Relaxed structures from a DFT study of interstitial Mn in InSb (F-43m)

They can include metastable forms and reference structures, such as a clean host or a free molecule. Learned potentials proposed many of the starting structures, and made any amorphous part.

A periodic cell (27 In, 1 Mn and 27 Sb atoms, charge +3, net moment 4 μB), relaxed in HSE06:
55
Lattice="9.7811 0 -9.7811 0 9.7811 -9.7811 9.7811 9.7811 0" pbc="T T T"
Sb 11.453 11.431 -17.901
Sb 14.683 14.662 -17.928
Sb 17.921 17.924 -17.922
In 9.771 6.536 -16.29
In 13.027 9.76 -16.277
In 16.286 13.043 -16.291
Sb 11.402 8.128 -14.66
Sb 14.679 11.378 -14.679
Sb 17.925 14.656 -14.686
Sb 14.691 17.967 -14.691
Sb 8.164 11.432 -14.61
Sb 11.418 14.663 -14.645
In 9.78 3.29 -13.038
In 6.587 6.536 -13.046
In 13.031 6.521 -13.032
In 9.785 9.758 -13.037
In 16.282 9.762 -13.025
In 13.032 12.934 -13.028
Mn 13.045 16.403 -13.021
Sb 11.405 4.886 -11.408
Sb 14.657 8.131 -11.406
Sb 8.145 8.16 -11.384
Sb 4.9 11.421 -11.379
Sb 11.382 11.376 -11.383
Sb 17.903 11.428 -11.445
Sb 8.133 14.657 -11.378
Sb 14.649 14.655 -11.412
Sb 11.367 17.961 -11.372
In 13.039 3.293 -9.783
In 9.794 6.531 -9.793
In 16.289 6.541 -9.775
In 6.521 9.798 -9.76
In 13.04 9.763 -9.782
In 9.771 13.039 -9.773
In 9.699 0.131 -9.69
In 6.566 3.245 -9.713
In 3.235 6.535 -9.692
Sb 14.615 11.428 -8.158
Sb 8.145 4.944 -8.138
Sb 4.896 8.161 -8.136
Sb 11.383 8.163 -8.148
Sb 8.137 11.419 -8.14
Sb 11.375 14.654 -8.135
In 6.593 0.134 -6.583
In 9.727 3.248 -6.558
In 13.045 6.542 -6.587
In 3.241 3.289 -6.497
In 6.489 6.53 -6.489
In 9.758 9.799 -6.522
Sb 4.874 4.885 -4.876
Sb 8.134 8.16 -4.898
Sb 11.377 11.419 -4.901
In 3.247 0.101 -3.247
In 6.497 3.29 -3.242
In 9.692 6.535 -3.237

A periodic cell (27 In, 1 Mn and 27 Sb atoms, charge +2, net moment 5 μB), relaxed in DD-RSH-CAM:
55
Lattice="9.7811 0 -9.7811 0 9.7811 -9.7811 9.7811 9.7811 0" pbc="T T T"
Sb 11.45 11.429 -17.906
Sb 14.682 14.666 -17.93
Sb 17.92 17.919 -17.921
In 9.779 6.53 -16.285
In 13.027 9.76 -16.27
In 16.292 13.04 -16.293
Sb 11.405 8.137 -14.657
Sb 14.678 11.395 -14.678
Sb 11.391 14.654 -14.673
Sb 17.929 14.663 -14.683
Sb 14.697 17.977 -14.695
Sb 8.156 11.429 -14.61
In 9.781 3.283 -13.034
In 6.594 6.531 -13.036
In 13.032 6.516 -13.032
In 9.789 9.758 -13.033
In 16.275 9.76 -13.026
In 13.033 12.947 -13.03
Mn 13.034 16.373 -13.027
Sb 11.406 4.894 -11.409
Sb 14.656 8.138 -11.407
Sb 8.149 8.174 -11.38
Sb 4.902 11.43 -11.378
Sb 11.386 11.393 -11.385
Sb 17.905 11.427 -11.445
Sb 8.134 14.663 -11.382
Sb 14.674 14.652 -11.389
Sb 11.362 17.976 -11.366
In 13.037 3.287 -9.783
In 9.796 6.527 -9.793
In 16.286 6.531 -9.78
In 6.52 9.796 -9.758
In 13.039 9.76 -9.787
In 9.772 13.039 -9.772
In 9.697 0.111 -9.691
In 6.577 3.221 -9.699
In 3.244 6.533 -9.688
Sb 11.383 8.174 -8.15
Sb 14.613 11.427 -8.151
Sb 8.142 4.955 -8.138
Sb 4.897 8.174 -8.131
Sb 8.142 11.427 -8.141
Sb 11.38 14.664 -8.136
In 6.588 0.113 -6.582
In 9.707 3.221 -6.573
In 13.04 6.535 -6.592
In 3.242 3.287 -6.497
In 6.487 6.528 -6.487
In 9.761 9.794 -6.519
Sb 4.873 4.894 -4.876
Sb 8.13 8.173 -4.899
Sb 11.377 11.429 -4.902
In 3.249 0.102 -3.248
In 6.496 3.287 -3.244
In 9.688 6.532 -3.245

A periodic cell (27 In, 1 Mn and 27 Sb atoms, charge +1, net moment 4 μB), relaxed in DD-RSH-CAM:
55
Lattice="9.7811 0 -9.7811 0 9.7811 -9.7811 9.7811 9.7811 0" pbc="T T T"
Sb 11.436 11.419 -17.932
Sb 14.691 14.66 -17.944
Sb 17.933 17.912 -17.924
Sb 11.412 8.141 -14.672
Sb 14.688 11.382 -14.692
Sb 11.401 14.654 -14.69
Sb 17.937 14.653 -14.688
Sb 14.71 17.967 -14.694
Sb 8.151 11.418 -14.649
In 9.781 9.764 -13.053
In 6.585 6.515 -13.043
In 16.3 9.771 -13.03
In 13.045 12.944 -13.046
Mn 13.038 16.343 -13.023
Sb 11.417 4.888 -11.417
Sb 14.67 8.142 -11.416
Sb 8.159 8.158 -11.4
Sb 4.902 11.41 -11.4
Sb 11.397 11.385 -11.402
Sb 17.93 11.423 -11.431
Sb 14.698 14.632 -11.389
Sb 8.143 14.659 -11.398
Sb 11.376 17.972 -11.365
In 9.801 6.521 -9.797
In 6.53 9.783 -9.775
In 13.056 9.772 -9.788
In 9.783 13.033 -9.789
In 9.697 0.059 -9.709
In 6.575 3.212 -9.722
In 3.26 6.518 -9.721
Sb 11.404 8.169 -8.163
Sb 8.154 11.416 -8.154
Sb 8.157 4.939 -8.147
Sb 4.903 8.159 -8.147
Sb 14.649 11.422 -8.148
Sb 11.397 14.655 -8.149
In 6.582 0.054 -6.591
In 9.737 3.222 -6.564
In 13.054 6.529 -6.594
In 3.256 3.267 -6.508
In 0.007 6.518 -6.516
In 6.506 6.522 -6.505
In 3.249 9.763 -6.522
In 9.778 9.785 -6.53
In 6.518 13.032 -6.525
Sb 4.887 4.889 -4.887
Sb 8.142 8.17 -4.904
Sb 11.4 11.409 -4.899
In 3.258 0.04 -3.255
In 0.009 3.266 -3.261
In 6.51 3.265 -3.257
In 3.26 6.516 -3.262
In 9.709 6.527 -3.258
In 3.264 3.267 -0.011
In 6.52 6.526 -0.007

A periodic cell (27 In, 1 Mn and 27 Sb atoms, charge +3), relaxed in DD-RSH-CAM:
55
Lattice="9.7811 0 -9.7811 0 9.7811 -9.7811 9.7811 9.7811 0" pbc="T T T"
Sb 11.452 11.431 -17.884
Sb 14.681 14.642 -17.921
Sb 17.912 17.916 -17.915
In 9.763 6.533 -16.279
In 16.284 13.016 -16.289
Sb 11.401 8.119 -14.656
Sb 14.681 11.35 -14.683
Sb 17.91 14.642 -14.68
Sb 14.648 17.94 -14.668
Sb 8.169 11.434 -14.601
Sb 11.434 14.666 -14.617
In 6.576 6.541 -13.055
In 9.777 3.291 -13.031
In 13.032 6.511 -13.032
In 9.781 9.743 -13.034
In 13.038 12.916 -13.041
Mn 13.083 16.429 -13.03
Sb 11.404 4.885 -11.406
Sb 14.656 8.123 -11.406
Sb 8.133 8.15 -11.381
Sb 4.92 11.433 -11.369
Sb 11.381 11.368 -11.385
Sb 17.889 11.428 -11.444
Sb 14.618 14.643 -11.42
Sb 8.145 14.671 -11.371
Sb 11.39 18.005 -11.39
In 13.033 3.288 -9.783
In 9.79 6.527 -9.794
In 16.281 6.533 -9.77
In 13.036 9.747 -9.784
In 6.52 9.786 -9.75
In 9.774 13.032 -9.778
In 9.703 0.155 -9.693
In 6.551 3.277 -9.733
In 3.209 6.548 -9.729
Sb 14.602 11.43 -8.165
Sb 8.145 4.936 -8.132
Sb 4.888 8.142 -8.149
Sb 11.377 8.155 -8.144
Sb 8.145 11.412 -8.143
Sb 11.366 14.666 -8.145
In 6.592 0.166 -6.587
In 13.05 6.537 -6.597
In 3.24 3.309 -6.508
In 9.754 3.281 -6.535
In 6.496 6.537 -6.491
In 3.245 9.735 -6.505
In 9.754 9.785 -6.518
Sb 4.878 4.89 -4.88
Sb 8.15 8.145 -4.885
Sb 11.368 11.433 -4.918
In 3.262 0.165 -3.26
In 6.51 3.309 -3.241
In 9.734 6.547 -3.212
In 6.508 9.741 -3.244

A periodic cell (27 In, 1 Mn and 27 Sb atoms, charge +3, net moment 4 μB), relaxed in DD-RSH-CAM with forces of up to 0.12 eV/Å left:
55
Lattice="9.7811 0 -9.7811 0 9.7811 -9.7811 9.7811 9.7811 0" pbc="T T T"
Sb 11.456 11.431 -17.9
Sb 14.684 14.661 -17.93
Sb 17.921 17.925 -17.922
In 9.77 6.536 -16.292
In 13.027 9.759 -16.276
In 16.286 13.044 -16.29
Sb 11.402 8.126 -14.661
Sb 14.68 11.377 -14.679
Sb 11.404 14.651 -14.659
Sb 17.927 14.655 -14.687
Sb 14.705 17.983 -14.705
Sb 8.165 11.433 -14.607
In 9.78 3.289 -13.038
In 6.589 6.535 -13.047
In 13.031 6.521 -13.032
In 9.785 9.757 -13.037
In 16.282 9.761 -13.025
In 13.032 12.934 -13.028
Mn 13.044 16.399 -13.021
Sb 11.406 4.885 -11.409
Sb 14.657 8.13 -11.406
Sb 8.145 8.161 -11.383
Sb 4.901 11.421 -11.378
Sb 11.382 11.375 -11.383
Sb 17.903 11.428 -11.448
Sb 14.664 14.644 -11.398
Sb 8.132 14.656 -11.376
Sb 11.353 17.976 -11.358
In 13.04 3.293 -9.783
In 9.795 6.531 -9.795
In 16.29 6.542 -9.774
In 6.522 9.799 -9.759
In 13.04 9.762 -9.782
In 9.772 13.039 -9.774
In 9.694 0.136 -9.685
In 6.573 3.238 -9.706
In 3.233 6.534 -9.689
Sb 14.612 11.429 -8.158
Sb 8.145 4.949 -8.138
Sb 4.897 8.161 -8.136
Sb 11.382 8.164 -8.148
Sb 8.137 11.421 -8.14
Sb 11.374 14.653 -8.133
In 6.598 0.139 -6.588
In 9.72 3.241 -6.565
In 13.046 6.542 -6.589
In 3.24 3.288 -6.496
In 6.487 6.531 -6.488
In 9.758 9.8 -6.522
Sb 4.873 4.885 -4.875
Sb 8.134 8.16 -4.899
Sb 11.375 11.42 -4.902
In 3.247 0.103 -3.248
In 6.497 3.29 -3.241
In 9.69 6.534 -3.236

A periodic cell (27 In and 27 Sb atoms), relaxed in DD-RSH-CAM:
54
Lattice="9.7811 0 -9.7811 0 9.7811 -9.7811 9.7811 9.7811 0" pbc="T T T"
In 16.309 16.305 -19.548
Sb 11.419 11.422 -17.916
Sb 14.678 14.67 -17.927
Sb 17.929 17.957 -17.931
In 9.796 13.062 -16.289
In 13.056 16.308 -16.295
In 19.545 16.303 -16.309
Sb 11.406 8.133 -14.672
Sb 8.168 11.428 -14.662
Sb 14.669 11.392 -14.67
Sb 11.428 14.685 -14.654
Sb 17.923 14.668 -14.68
Sb 14.677 17.953 -14.676
In 16.293 16.305 -13.053
In 9.781 9.767 -13.042
In 6.526 13.049 -13.031
In 13.045 13.023 -13.04
In 9.79 16.308 -13.026
Sb 11.408 4.881 -11.41
Sb 8.148 8.143 -11.414
Sb 14.671 8.135 -11.41
Sb 4.893 11.415 -11.411
Sb 11.41 11.398 -11.412
Sb 17.917 11.422 -11.415
Sb 8.155 14.675 -11.4
Sb 14.657 14.681 -11.423
Sb 11.409 17.953 -11.407
In 9.775 0.034 -9.77
In 6.514 3.281 -9.786
In 9.783 6.518 -9.782
In 6.52 9.778 -9.782
In 13.045 9.77 -9.781
In 3.268 13.043 -9.777
In 9.781 13.027 -9.781
In 13.028 16.305 -9.787
Sb 4.888 8.143 -8.153
Sb 11.413 8.145 -8.15
Sb 8.15 11.401 -8.152
Sb 14.662 11.428 -8.165
Sb 11.397 14.674 -8.155
Sb 8.153 4.891 -8.148
In 6.53 0.044 -6.527
In 6.522 6.52 -6.518
In 3.256 9.763 -6.518
In 9.784 9.779 -6.519
In 6.518 13.022 -6.52
In 13.031 13.05 -6.524
Sb 4.892 4.885 -4.892
Sb 8.154 8.146 -4.888
Sb 11.41 11.416 -4.892
In 3.262 0.005 -3.261
In 3.26 6.505 -3.259
In 6.521 9.767 -3.254
In 9.775 13.042 -3.267
